DFT results

compound & symmetry & system & method & remark & result & experimental value \\
\hline
SnGe3 & P6_3mc & - & PBEsol & - & unit-cell parameter a 4.166 Å; c lattice constant 13.68 Å & - \\
calcite-type InBO3 & R-3c & mercury atom occupying a boron lattice site (Hg_B), 1 in 8 & PBE & - & unit-cell parameter a 4.985 Å; c lattice constant 15.86 Å; ⟨dNN⟩ (dopant site, 3-fold coordination) 2.031 Å; lattice volume change on a per-atom basis 4.567 % & - \\
HfZrTi2N4 & P-1 & Bi substituting for Ti, 1 in 8 & r2SCAN & - & unit-cell parameter a 3.174 Å; length of lattice vector b 5.455 Å; c lattice constant 5.495 Å; ⟨dNN⟩ (dopant site, 6-fold coordination) 2.355 Å; lattice volume change on a per-atom basis 4.649 % & - \\
Zn2CdMg3O6 & P3m1 & iron atom occupying a zinc lattice site (Fe_Zn) (site 2 of 2), 1 in 6 & r2SCAN & - & unit-cell parameter a 3.300 Å; c lattice constant 15.99 Å; ⟨dNN⟩ (dopant site, 4-fold coordination) 1.978 Å; lattice volume change on a per-atom basis 0.269 % & - \\
Cu2SeTe & Pmm2 & gallium atom occupying a copper lattice site (Ga_Cu) (8-fold site), 1 in 16 & PBE+D3(BJ) & - & unit-cell parameter a 3.153 Å; length of lattice vector b 3.968 Å; c lattice constant 6.354 Å; ⟨dNN⟩ (dopant site, 8-fold coordination) 2.651 Å; lattice volume change on a per-atom basis 2.731 % & - \\
GaCu2ScO4 & P-3m1 & mercury atom occupying a gallium lattice site (Hg_Ga), 1 in 4 & r2SCAN & - & unit-cell parameter a 3.166 Å; c lattice constant 11.38 Å; ⟨dNN⟩ (dopant site, 6-fold coordination) 2.282 Å; lattice volume change on a per-atom basis 4.553 % & - \\
Zn2SSe & P3m1 & - & PBE & - & unit-cell parameter a 3.942 Å; c lattice constant 6.475 Å; mass density 4.607 g/cc; average nearest-neighbour interatomic distance 2.389 Å; closest atom–atom distance 2.358 Å & - \\
C14 ZrAl2 & P63/mmc & - & PBE & - & unit-cell parameter a 5.292 Å; c lattice constant 8.779 Å & a = 5.282, c = 8.748 Å (Zn2Mg type) \\
NiCo2Mn & Pmm2 & - & PBE & - & unit-cell parameter a 2.517 Å; length of lattice vector b 3.501 Å; c lattice constant 5.033 Å & - \\
Cu3Se2 & Cm & - & PBEsol & - & unit-cell parameter a 8.838 Å; length of lattice vector b 8.838 Å; c lattice constant 4.342 Å & - \\
NbWS2Se2 & P3m1 & - & PBE+D3(BJ) & - & unit-cell parameter a 3.288 Å; c lattice constant 12.35 Å & - \\
GaVC2 & R3m & - & PBEsol & doubtful & unit-cell parameter a 3.287 Å; c lattice constant 15.52 Å & - \\
monoclinic BiBaO3 & C2/m & nitrogen atom occupying an oxygen lattice site (N_O) (3-fold site), 8.33% N & r2SCAN & - & unit-cell parameter a 10.60 Å; length of lattice vector b 6.148 Å; c lattice constant 6.206 Å; ⟨dNN⟩ (dopant site, 2-fold coordination) 2.136 Å; lattice volume change on a per-atom basis -1.269 % & - \\
Cr2ThSi2 & I4/mmm & hafnium atom occupying a thorium lattice site (Hf_Th), 1 in 5 & PBEsol & - & unit-cell parameter a 3.948 Å; c lattice constant 10.42 Å; ⟨dNN⟩ (dopant site, 16-fold coordination) 3.135 Å; lattice volume change on a per-atom basis -3.254 % & - \\
tetragonal SrTiO3 & I4/mcm & - & PBEsol & - & unit-cell parameter a 5.496 Å; c lattice constant 7.816 Å & a = 5.507, c = 7.796 Å (50 K) \\
GeSiO4 & C222_1 & fluorine atom occupying an oxygen lattice site (F_O) (site 2 of 2), 1 in 16 & PBE & - & unit-cell parameter a 7.478 Å; length of lattice vector b 7.131 Å; c lattice constant 7.379 Å; ⟨dNN⟩ (dopant site, 2-fold coordination) 2.107 Å; lattice volume change on a per-atom basis 6.915 % & - \\